{"formula": "Sb2SSe2", "sg": "R-3m", "xc": "HSEsol", "calculated energy gap [eV]": 0.31, "lab value": "Sb2SSe2 (alloy, Pnma): band gap 1.25 eV (nanostructure, optical absorption)"}
{"formula": "monoclinic SrPSe3(110) surface", "sg": "P21/c", "case": "9.2 Å film", "xc": "HSE12", "CBM depth below vacuum [eV]": 4.94}
{"formula": "Pt7Cu5", "sg": "C2/m", "case": "(010) surface, 12.1 Å film", "xc": "r2SCAN", "specific surface energy [J/m^2]": 2.12}
{"formula": "orthorhombic K2TeI2Br2", "sg": "Fmmm", "xc": "HSE06", "Debye characteristic temperature from elastic data [K]": 104.1}
{"formula": "orthorhombic GaPd8Ge2", "sg": "Immm", "case": "Cd_Pd (next to 2 Ga, 2 Ge and 7 Pd), 12.5% Cd", "xc": "optB88-vdW", "electronic DOS in a window of about ±0.4 eV centered on the Fermi energy [states/eV per atom]": 0.297}
{"formula": "monoclinic ZnAgPS2O2", "sg": "C2", "xc": "r2SCAN", "CBM effective mass [mₑ]": 0.32}
{"formula": "monoclinic gallium(II) sulfide", "sg": "C2/m", "xc": "DD-RSH-CAM", "calculated energy gap [eV]": 2.67, "lab value": "GaS (phase not stated): band gap 2.5 eV (indirect, bulk)"}
{"formula": "InGa4As2Sb3", "sg": "I-4m2", "case": "(100) surface, 8.5 Å film", "xc": "HISS", "E_vac − E_VBM [eV]": 5.05}
{"formula": "rhombohedral HgSiO3", "sg": "R-3c", "xc": "PBEsol", "remark": "doubtful", "one-third of the trace of the high-frequency dielectric tensor": 5.384, "n∞ (orientational average)": 2.320}
{"formula": "Co5Ag3", "sg": "Imm2", "case": "(100) surface, 6.6 Å film", "xc": "optPBE-vdW", "remark": "doubtful: it includes the strain energy of another functional's geometry", "specific surface energy [J/m^2]": 1.42}
{"formula": "orthorhombic Ni4PtCo", "sg": "Cmmm", "xc": "PBEsol+DMFT", "largest long-lived d-shell local moment in the paramagnetic state [Bohr magnetons]": 1.281, "largest instantaneous d-shell magnetic moment [Bohr magnetons]": 1.763, "quasi-particle mass in units of the bare band mass": 2.453}
{"formula": "orthorhombic Y2SrTe4(110) surface", "sg": "Cmcm", "case": "8.3 Å film", "xc": "HSE06", "calculated energy gap [eV]": 2.39}
{"formula": "Sn2Si5C6Ge", "sg": "R3m", "case": "B substituting for C (site 6 of 6), 5.56% B", "xc": "PBEsol", "electronic DOS in a window of about ±0.4 eV centered on the Fermi energy [states/eV per atom]": 0.102}
{"formula": "tetragonal IrMnHf2(110) surface", "sg": "P4/mmm", "case": "6.7 Å film", "xc": "PET-OMat-S (machine-learned potential)", "specific surface energy [J/m^2]": 2.07}
{"formula": "tetragonal NbTa2TiC4(110) surface", "sg": "P4mm", "case": "8.8 Å film", "xc": "HSEsol", "electronic DOS in a window of about ±0.2 eV centered on the Fermi energy [states/eV per atom]": 0.242}
{"formula": "rhombohedral strontium digermanide", "sg": "R-3m", "xc": "PBEsol0", "remark": "doubtful", "calculated width of the largest electronic gap close to EF [eV]": 0.370, "calculated HOMO-LUMO energy gap ΔEHL [eV]": 0.370}